Simulation summary

With HISS, we obtain for SnGeS2Se2 [P21/m] (remark: doubtful) an effective mass of electrons of 0.39 m₀.

With LAK, we obtain for the (11-20) dilithium sulfide surface [P63/mmc] (d_slab = 9.7 Å) a calculated band gap E_g of 3.7 eV.

Calculations on a substitutional Ni impurity at the In site (Ni_In) (6-fold site) in Pd2In3 [P-3m1] (sublattice concentration 1/18) with HSEsol yield a DOS near E_F (about ±0.4 eV) of 0.293 states/eV per atom.

Calculations on a substitutional Ge impurity at the Sb site (Ge_Sb) in Na4Ag2PSb [Amm2] (sublattice concentration 1/4) with hybrid DFT (HSE06) yield a calculated widest gap in the density of states around E_F of 0.217 eV, a calculated occupied-unoccupied gap of 0.000 eV, a net spin magnetisation per cell of 1 Bohr magnetons and a maximum atom-resolved spin moment of 0.254 Bohr magnetons.

With hybrid DFT (HSE06), we obtain for Ba3SiS2O3 [R3m] a calculated band gap E_g of 4.2 eV.

Calculations on the (110) Mg2Cr2O7 surface [C2/m] (d_slab = 9.9 Å) with HSEsol yield a net magnetic moment μ of 0.2 μB per atom.

Calculations on InAlBP3 [Cm] with DFT (r2SCAN) yield a K_0 of 96 GPa.

Calculations on the (110) surface of Ba2Ca3Ag2 [C2/m] (8.4 Å film) with hybrid DFT (HSE06) (remark: doubtful: it includes the strain energy of another functional's geometry) yield a γ_surf of 0.5 J/m².

Calculations on Ge2Te2S [Cmc21] with MACE-MPA-0 (machine-learned potential) (remark: without LO-TO splitting) yield a maximum zone-center phonon frequency (no LO-TO splitting) of 233 cm⁻¹.

Calculations on neutral Pt on the S site (Pt_S) in HfPtS2Se2 [P-3m1] (24-atom supercell) with r2SCAN+rVV10 yield a calculated widest gap in the density of states around E_F of 1.169 eV and a calculated occupied-unoccupied gap of 1.169 eV.

As measured, undoped HfS3 (monoclinic P2_1/m, P21/m) has a band gap of 2.45 eV (single crystal, UV-VIS absorption). Calculations on a substitutional Zn impurity at the S site (Zn_S) (site 2 of 3) in hafnium trisulphide [P21/m] (sublattice concentration 1/24) with PBE0 (remark: doubtful) yield a calculated widest gap in the density of states around E_F of 1.646 eV.

Calculations on a substitutional Si impurity at the Al site (Si_Al) (site 2 of 7) in MoAl4 [P1] (sublattice concentration 1/24) with hybrid DFT (HSE06) yield a substitution energy of 0.0 eV.